Simulation summary

zinc-blende CdS (space group F-43m)
functional: SCAN
volume: 25 A^3/atom
experiment: volume 24.81 Å³/atom (diffraction)

WMoS3Se (space group P3m1)
functional: PBE+D3(BJ)
volume: 18 A^3/atom

NiAs-type SnCu (space group P63/mmc, no. 194), +1% uniaxial strain along [0001]
functional: DFT-PBEsol
volume: 18 A^3/atom
experiment: unstrained SnCu (P63/mmc): volume 19.33 Å³/atom (diffraction)

B2 ScRu (space group Pm-3m, no. 221), at 16 GPa
functional: DFT-PBEsol
volume: 15 A^3/atom
experiment: ScRu (Pm-3m) at ambient pressure: volume 16.43 Å³/atom (diffraction)